Simulation summary

PBEsol predicts that zincblende aluminium nitride (under +3% shear between [110] and [001]) has a computed lowest direct bandgap of 3.925 eV. When AlN (F-43m) is measured, the smallest direct gap is 5.93 eV (film, spectroscopic ellipsometry).
HSE06+D3(BJ) gives MgZn5O6 (magnesium zinc oxide) (#21) (biaxial ε∥ = +1.6%, (010) plane) a computed lowest direct bandgap of 2.720 eV.
HSE06 predicts that TlCuTiSe3 (P21/m) has a computed lowest direct bandgap of 1.048 eV.
PBEsol gives KBe2BO3F2 (R-3c) a computed lowest direct bandgap of 6.158 eV. In experiments on KBe2BO3F2 (R32), the optical gap is 8.45 eV (UV absorption edge).